| Crystal | Symmetry | System | Method | Remark | Result | lab value |
|---|---|---|---|---|---|---|
| (100) intermetallic FePd$_{2}$Ni$_{4}$ surface | C2/m | film 8.5 angstroms in thickness | PBEsol | - | DOS near E$_{F}$ (about ±0.2 eV) 1.349 states/eV per atom; spin polarization near E$_{F}$ -75.65 %; maximum atom-resolved spin moment 2.965 μB | - |
| tantalum tungsten rhenium sulfide Ta$_{2}$WReS$_{8}$ | Pmm2 | neutral S vacancy defect (next to 2 Ta and 1 W), periodic cell with 24 atoms | LDA | - | DOS near E$_{F}$ (about ±0.4 eV) 0.196 states/eV per atom | - |
| BAlPSb | Pmm2 | neutral B-on-P antisite, 32-atom cell, from the pure elements | PET-OMAD-S (machine-learned potential) | - | formation enthalpy 0.47 eV | - |
| (100) intermetallic Au$_{3}$CuSn$_{4}$ surface | C2/m | film 16.5 angstroms in thickness | PET-OMAD-S (machine-learned potential) | - | E$_{surf}$ 0.96 J m-2 | - |
| tungsten aluminum nitride WAlN$_{2}$ | P3m1 | (11$\bar{2}$0) face, film 8.9 angstroms in thickness | PBE | doubtful: it includes the strain energy of another functional's geometry | E$_{surf}$ 1.37 J m-2 | - |
| ordered GeS$_{0.5}$Te$_{0.5}$ | Pm | neutral S vacancy defect, 32-atom simulation cell, with respect to the elemental phases | r2SCAN+SOC | doubtful: it includes the strain energy of another functional's geometry | formation enthalpy 1.53 eV | - |
| ordered In$_{0.25}$Ga$_{0.75}$Sb | P$\bar{4}$3m | - | PBEsol | - | ω$_{max}$(Γ) of the simulation cell 209.9 1/cm; excess enthalpy over a mechanical mixture of F$\bar{4}$3m InSb and F$\bar{4}$3m GaSb 11.57 meV atom⁻¹ | - |
| (001) ordered Sc$_{0.5}$In$_{0.5}$N surface | I4$_{1}$/amd | film 6.8 angstroms in thickness | PET-MAD-S 1.6 (machine-learned potential) | - | E$_{surf}$ 1.15 J m-2 | - |
| titanium niobium hydride TiNbH$_{4}$ | R$\bar{3}$m | Mn substitutional on Ti, 1 in every 4 substituted | PW91 | - | DOS near E$_{F}$ (about ±0.4 eV) 0.349 states/eV per atom; spin polarization near E$_{F}$ -17.13 %; total magnetic moment per cell 1.091 μB; maximum atom-resolved spin moment 1.453 μB | - |
| intermetallic CaCu$_{5}$ | P6/mmm | - | PBEsol | - | lattice constant a 5.017 angstrom; lattice constant c 3.982 angstrom | a = 5.1, c = 4.1 Å (CaCu5 type) |
| rhombohedral BiI$_{3}$ | - | - | MACE-MPA-0+D3(BJ) (machine-learned potential) | - | volume per atom 41.5 Å³/atom | volume 42.23 Å³/atom (diffraction) |
| ordered W$_{0.5}$Mo$_{0.5}$Se$_{2}$ | Pmmn | two-dimensional (2D) nanosheet, 2 monolayers | optB88-vdW | - | ionization energy 5.30 eV | - |
| BN | Fmm2 | two-dimensional (2D) nanosheet, 2 monolayers | LDA | - | ionization energy 6.00 eV | - |
| aluminum tantalum niobium oxide Al$_{2}$TaNbO$_{8}$ | Cm | - | MACE-MPA-0 (machine-learned potential) | - | volume per atom 12.2 Å³/atom | - |
| wurtzite AlN | P63mc | - | LDA | - | conduction-band effective mass 0.33 mₑ | - |
| (11$\bar{2}$0) rhombohedral NaNbO$_{3}$ surface | R3c | film 5.4 angstroms in thickness | LDA | - | E$_{surf}$ 0.97 J m-2 | - |
| HfMoSi | Pnma | (001) surface, 16.3 Å film | PBEsol | - | E$_{surf}$ 2.66 J m-2 | - |
| ordered W$_{0.5}$Mo$_{0.5}$N | Pmm2 | - | PBE | - | DOS near E$_{F}$ (about ±0.4 eV) 0.521 states/eV per atom | - |
| ruthenium carbide RuC$_{2}$ | Pmmn | (100) face, film 6.4 angstroms in thickness | r2SCAN+rVV10 | doubtful: it includes the strain energy of another functional's geometry | E$_{surf}$ 3.45 J m-2 | - |
| HfSnTeS$_{3}$ | Pm | - | r2SCAN+D3(BJ) | - | volume per atom 25.8 Å³/atom | - |
| (001) fcc In surface | - | film 14.4 angstroms in thickness | PET-MAD-S 1.6 (machine-learned potential) | - | E$_{surf}$ 0.38 J m-2 | In (phase not stated): mean surface energy 0.674 J/m² (high temperature, printed temperature unit doubtful) |
| Mo$_{3}$S$_{4}$Se$_{2}$ | - | two-dimensional (2D) nanosheet | PBE | - | lattice constant a 3.229 angstrom; b-axis lattice constant 16.76 angstrom; distance between the outermost atomic planes 3.296 angstrom | - |
| Cd5STe4 | R3m | - | PBE | - | calculated energy band gap 0.36 eV | - |
| (110) MgAgAs-type TiPtGe surface | - | film 4.2 angstroms in thickness | PBE | - | mean nearest-neighbor separation 2.481 angstrom; extent of the slab's atomic coordinates along the surface normal 2.322 angstrom; closest atom–atom distance 2.416 angstrom | - |